Computed values

| Compound | Space group | System | Method | Result | expt. |
|---|---|---|---|---|---|
| Ge3N4 | I-43d | - | GGA-PBE | a-axis lattice constant 6.874 Å; ρ_calc 5.602 g/cc; mean nearest-neighbour (NN) spacing 1.864 Å; shortest Ge nearest-neighbour distance 1.864 Å; distance from Ge to its farthest first-shell neighbor 1.864 Å | Ge3N4 (hexagonal): density 5.25 g/cm³ (powder, 298 K) |
| ordered AlP0.5Sb0.5 | R3m, rhombohedral | (11-20) biaxial strain, ε = -2.4% | GGA-PBEsol | a-axis lattice constant 4.050 Å; cell parameter along the c axis 19.76 Å; ρ_calc 3.595 g/cc; mean nearest-neighbour (NN) spacing 2.415 Å; shortest Al nearest-neighbour distance 2.340 Å; distance from Al to its farthest first-shell neighbor 2.615 Å | - |
| Ba2TiSnO6 | P4/mmm | - | GGA-PBE | a-axis lattice constant 4.106 Å; cell parameter along the c axis 8.171 Å; ρ_calc 6.476 g/cc; mean nearest-neighbour (NN) spacing 2.185 Å | - |
| LaVO3 | Pm-3m | - | GGA-PBEsol | a-axis lattice constant 3.839 Å; ρ_calc 6.981 g/cc; mean nearest-neighbour (NN) spacing 2.078 Å | a = 3.91 Å (perovskite) |
| Ge1 I3 Rb1 | Pm-3m, cubic | - | GGA-PBEsol | a-axis lattice constant 5.807 Å; ρ_calc 4.569 g/cc; mean nearest-neighbour (NN) spacing 3.144 Å | a = 5.994 Å (diffraction) |
| Cd1 Ge1 I4 | Pm, monoclinic | -2.25% [010] uniaxial strain | PBE+D3(BJ) | a-axis lattice constant 7.341 Å; cell parameter along the b axis 4.140 Å; cell parameter along the c axis 20.73 Å; ρ_calc 5.478 g/cc; mean nearest-neighbour (NN) spacing 2.989 Å; shortest I nearest-neighbour distance 2.985 Å | - |
| Ba2TiTaO6 | P4/mmm | - | GGA-PBEsol | a-axis lattice constant 4.033 Å; cell parameter along the c axis 8.074 Å; ρ_calc 7.581 g/cc; mean nearest-neighbour (NN) spacing 2.165 Å; shortest O nearest-neighbour distance 2.002 Å; distance from O to its farthest first-shell neighbor 2.034 Å | - |
| Ge2 N2 O1 | Cmc21, orthorhombic | (001) biaxial strain, ε = +1% | GGA-PBE | a-axis lattice constant 9.554 Å; cell parameter along the b axis 5.908 Å; cell parameter along the c axis 5.182 Å; ρ_calc 4.298 g/cc; mean nearest-neighbour (NN) spacing 1.819 Å; shortest O nearest-neighbour distance 1.797 Å | Ge2 N2 O1 (Cmc21): a = 9.312, b = 5.755, c = 5.105 Å (time-of-flight neutron diffraction, on the paper's own axes) |
| Hg1 Ni6 Sn1 | R-3m, rhombohedral | - | GGA-PBEsol | a-axis lattice constant 4.140 Å; cell parameter along the c axis 20.31 Å; ρ_calc 11.10 g/cc; mean nearest-neighbour (NN) spacing 2.513 Å | - |
| NbWS4 | P-3m1 | -1.5% biaxial strain in the (0001) plane | PBE+D3(BJ) | a-axis lattice constant 3.176 Å; cell parameter along the c axis 24.09 Å; ρ_calc 6.391 g/cc; mean nearest-neighbour (NN) spacing 2.425 Å; shortest Nb nearest-neighbour distance 2.438 Å; distance from Nb to its farthest first-shell neighbor 2.441 Å | - |
| InGa5P3As3 | Pm | - | GGA-PBEsol | a-axis lattice constant 5.607 Å; cell parameter along the b axis 3.964 Å; cell parameter along the c axis 11.96 Å; ρ_calc 4.880 g/cc; mean nearest-neighbour (NN) spacing 2.396 Å; conventional unit-cell parameter β 90.10 ° | - |
| Ga1 S1 | - | ultrathin sheet | GGA-PBE | a-axis lattice constant 3.642 Å; mean nearest-neighbour (NN) spacing 2.371 Å; thickness t measured between outermost atomic centres 4.671 Å; shortest S nearest-neighbour distance 2.371 Å; distance from S to its farthest first-shell neighbor 2.371 Å | - |